Computed values

formula; space group; case; method; remark; result; expt.
CdNaO4V; Cmcm, orthorhombic; P(O) defect (2-fold site), 1 out of 16; hybrid DFT (HSE06); doubtful: the result may have an error that comes from the set-up or the analysis; largest spin moment on one atom 0.467 μB; -
BrO2U; Cmcm, orthorhombic; two-dimensional crystal, 2L; rVV10; -; largest spin moment on one atom 0.863 μB; -
Ba2O9V3; P21, monoclinic; -; r2SCAN+D3(BJ)-ATM; -; largest spin moment on one atom 0.768 μB; -
ordered Ba0.5Sr0.5Te; R3m, rhombohedral; Sb(Te) defect (site 2 of 2), 1 out of 14; mBEEF; doubtful: differences from other cells or methods may come from unequal k-meshes, smearings or other settings; largest spin moment on one atom 0.269 μB; -
Cs2PuO2Cl4 (dicesium plutonyl tetrachloride); C2/m, monoclinic; -; HLE17; -; largest spin moment on one atom 2.686 μB; -
FLuO3Se; P21/m, monoclinic; H(O) defect (3-fold site), 1 out of 12; r2SCAN+D3(BJ)-ATM; doubtful: differences from other cells or methods may come from unequal k-meshes, smearings or other settings; largest spin moment on one atom 0.178 μB; -
orthorhombic FeLuO3 (1 0 0) surface; Pnma, orthorhombic; 5.5 Å thick film; hybrid DFT (HSE06); doubtful: the result may have an error that comes from the set-up or the analysis; largest spin moment on one atom 4.001 μB; -
In3GaAl4As8; Pm; neutral Al vacancy (site 1 of 4), 32-atom cell; PBEsol+SOC; -; "largest spin moment on one atom 0.219 μB; largest orbital moment on one atom, in size 0.003 μB"; -
VMoO5 (vanadyl molybdate); P4/n, tetragonal; -; PBEsol+U; -; largest spin moment on one atom 0.983 μB; ordered moment 0.41 μB (for V, 2 K, neutron powder diffraction)
L12 CrPt3; Pm-3m; (311) surface, 3.5 Å film; hybrid DFT (HSE06); doubtful: the result may have an error that comes from the set-up or the analysis; largest spin moment on one atom 3.598 μB; -
Ba2CoSi2O7; C2/c; -; AM05; -; largest spin moment on one atom 2.574 μB; -
KO6RuTe (11-20) surface; P312, trigonal; 7.8 Å thick film; hybrid DFT (HSE06); not the ground state; largest spin moment on one atom 1.783 μB; -
Ba2LaRuO6; R-3; -; optB88-vdW; not the ground state; largest spin moment on one atom 1.967 μB; Ba2LaRuO6 (P-1): ordered moment 1.96 μB (powder, for Ru, neutron diffraction)
U2PN2; P-3m1; (11-20) surface, 5.6 Å film; DFT-PBEsol; doubtful; largest spin moment on one atom 1.036 μB; -
K5CoPoO2; P4/mmm; -; r2SCAN+rVV10; -; largest spin moment on one atom 1.754 μB; -
Mg16PSe15; Imm2, orthorhombic; -; SCAN+rVV10; -; largest spin moment on one atom 0.324 μB; -
I3OW; P42/mnm, tetragonal; neutral Cu(i) defect, supercell of 40 atoms; hybrid DFT (HSE06); -; largest spin moment on one atom 0.681 μB; -
CsNiC2N2Br; I4/mmm; -; PBEsol+SOC; -; "largest spin moment on one atom 1.434 μB; largest orbital moment on one atom, in size 0.108 μB"; -
HoOF (holmium oxide fluoride); R-3m, rhombohedral; -; TASK; -; largest spin moment on one atom 3.870 μB; -
Cl6HgMnRb2 (10-10) surface; R-3, rhombohedral; 8.4 Å thick film; hybrid DFT (HSE06); not the ground state; largest spin moment on one atom 4.533 μB; -
OSr2Te; Cmcm, orthorhombic; Sb(Te) defect, 1 out of 8; DFT (r2SCAN); doubtful; largest spin moment on one atom 0.538 μB; -
NpOSe; P4/nmm; -; HSEsol; -; largest spin moment on one atom 2.751 μB; -
F6Na2Rh; P-31m, trigonal; -; LMBJ; -; largest spin moment on one atom 2.004 μB; -
Ca5CoO6; C2/m, monoclinic; -; r2SCAN+rVV10; -; largest spin moment on one atom 2.668 μB; -